DFT results

DFT-PBEsol predicts that InAg3 in Pmmm, #47 has a resistivity at 300 K of 5.4 μΩ cm.
Measurements on unstrained RuAl (Pm-3m) find a resistivity of 14.3 μΩ cm (polycrystal, 300 K, van der Pauw). DFT-PBEsol predicts that CsCl-type ruthenium aluminide (-1.5% uniaxial strain along [111]) has a resistivity at 300 K of 6.5 μΩ cm.
DFT (r2SCAN) gives Al2RuCu in Fm-3m (on the lattice of Ti2RuCu) a resistivity at 300 K of 14.3 μΩ cm.
DFT-PBEsol gives LaPtNiSn in R3m a resistivity at 300 K of 26.2 μΩ cm.